WMoC2 [Imm2], selenium dopant on a carbon site (SeC) (next to 4 Mo and 2 W), 1 in 16
functional: rev-vdW-DF2
density of states within about 0.4 eV of the Fermi level: 0.189 states/eV per atom

InGaNAs(010) slab [Cm], 3.7 Å film
functional: rev-vdW-DF2
ionization potential: 5.35 eV

FeCo2Ni2 [R3m], (11-20) surface, 4.9 Å film
functional: DFT (PBEsol)
surface energy: 2.76 J/m²

Ga3AlP2As2 [Pm], neutral lithium interstitial (Li(i)), 32-atom cell, from the pure elements
functional: r²SCAN+D4
formation energy: 0.74 eV

ZnAlPS(11-20) slab [R3m], 13.4 Å film
functional: HSE06 hybrid DFT
ionization potential: 6.34 eV

Be3Nb [R-3m], V substituting for Nb (16-fold site), 1 in 12
functional: r2SCAN meta-GGA
lattice constant a: 4.540 Å
lattice constant c: 20.96 Å
mean distance from the doped site to its 16 nearest neighbours: 2.661 Å
change in volume per atom: -1.165 %

manganese monogermanide [P6/mmm]
functional: optB86b-vdW
density of states within about 0.2 eV of the Fermi level: 0.657 states/eV per atom
spin polarisation near the Fermi level: 8.81 %
largest spin moment on one atom: 2.016 μB
expt.: MnGe (P213): ordered moment 1.81 μB (for Mn, in a model of a helix of constant moment, at 1.8 K, by neutron diffraction, on a powder)

Ti2Mo3S10 [Cm], two-dimensional (2D) nanosheet, 2 layers
functional: r²SCAN+D3(BJ)
density of states within about 0.2 eV of the Fermi level: 0.316 states/eV per atom

Janus SnSSe, two-dimensional (2D) nanosheet, 3 layers
functional: rev-vdW-DF2
hole mass (harmonic mean over directions): 0.416 m_e

MoCoNi2(100) slab [I4/mmm], 3.5 Å film
functional: r2SCAN meta-GGA
work function: 4.75 eV

Ga3Al3PAs5 [P1], sulfur dopant on an arsenic site (SAs) (site 2 of 5), 1 in 10
functional: DFT (PBEsol)
remark: doubtful
substitution energy: -0.02 eV

NaCaP(110) slab [F-43m], 4.7 Å film
functional: HSE06 hybrid DFT
ionization potential: 4.00 eV